First-principles data

formula; space group; case; experiment; theory; remark; result
HfZr; Pm-3m; -; -; WC; doubtful: it includes the strain energy of another functional's geometry; ΔE relative to the CuPt-type structure 61.59 meV atom⁻¹
yttrium hexaboride; Pm-3m, no. 221; -; bulk modulus 165.9 GPa (cubic CaB6-type, 300 K, synchrotron X-ray diffraction in diamond anvil cell); DFT (PBEsol); -; K_0 178 GPa
D03 Fe3Ga; -; -; Fe3Ga (Pm-3m): volume 12.67 Å³/atom (diffraction); DFT (PBEsol); -; volume per atom 11 Å^3/atom
ordered Mg0.5Zn0.5O; P-4m2, no. 115; -1% biaxial strain in the (001) plane; -; PBE+D4; -; volume per atom 12 Å^3/atom
CoFe; P-6m2, no. 187; -1.5% biaxial strain in the (0001) plane; -; DFT (PBE); -; lowest zone-centre optic mode frequency (negative when imaginary) 58.11 cm-1
ordered Hg0.5Zn0.5S; P3m1, no. 156; -; -; GW (G₀W₀@PBE); -; computed E_g 0.9 eV
ordered Ge0.25Si0.75O2; P-4m2, no. 115; at 9 GPa; -; GLLB-SC; doubtful; orientationally averaged effective hole mass (harmonic average) 2.156 m0
Ga7BAs8; Pm, no. 6; -; -; r2SCAN meta-GGA; -; ΔE_f -0.4 eV per atom
Sr2In2AlPb; P3m1, no. 156; -; -; DFT (PBE); -; "a-axis lattice constant 4.976 Å; crystal density 5.744 g/cm^3; mean NN distance 3.102 Å; shortest Pb–neighbor distance in the first coordination shell 3.055 Å; distance from Pb to its farthest first-shell neighbor 3.419 Å"
KPdIn; F-43m, no. 216; at 3 GPa; -; MS2; -; near-Fermi-level density of states (DOS, window half-width ≈ 0.2 eV) 0.512 states/eV per atom
ordered Cd0.75Zn0.25O; P-6m2, no. 187; -; -; DFT (PBE); -; volume per atom 15 Å^3/atom
NaAlNb2O6; P4/mmm, no. 123; at 10 GPa; -; SevenNet-0 (machine-learned potential); -; volume per atom 12 Å^3/atom